Simulation summary

compound  symmetry  system  functional  remark  calculated band gap [eV]  lab value
CsTmCdTe3  Cmcm  -  rVV10  4f levels left out  1.42  band gap = 2.01 eV (orthorhombic)
calcite (calcium carbonate)  -  -  HSEsol  -  7.11  -
calcite-type iron(III) borate  -  lattice parameters and atomic positions from r2SCAN+U  r2SCANh  -  3.11  -
SrBi2O6  P-31m  -  B3LYP  -  2.88  optical gap = 2.0 eV (diffuse reflectance)
BeTe  F-43m  on the r2SCAN structure  an optimally tuned hybrid with spin-orbit coupling  -  2.82  band gap = 2.8 eV
Pd3P2S8  P-3m1  on the r2SCAN+rVV10 structure  G0W0@HSE06  -  3.14  band gap = 2.12 eV
Er2CdS4 spinel  -  at the r2SCAN geometry  DD-RSH-CAM  4f levels left out  2.66  band gap = 1.8 eV (spinel)
AgBiP2Se6  R-3  cell and ions relaxed in r2SCAN+rVV10  an optimally tuned hybrid with spin-orbit coupling  -  1.79  band gap = 1.6 eV (an indirect gap, at 20 K, by optical transmission, on a thin flake)
half-Heusler TiNiSb  -  -  rev-vdW-DF2  -  0.00  -
Eu2O2(SO4) (europium oxysulfate)  C2/c  -  hybrid DFT (HSE06)  -  3.00  -
SbSeI (antimony selenide iodide)  Pnma  cell and ions relaxed in r2SCAN+rVV10  r2SCAN0  -  2.79  band gap = 1.66 eV
KYbSiS4  P21  -  DFT (r2SCAN)  -  0.25  KYbSiS4 (monoclinic): band gap = 2.34 eV (single crystal)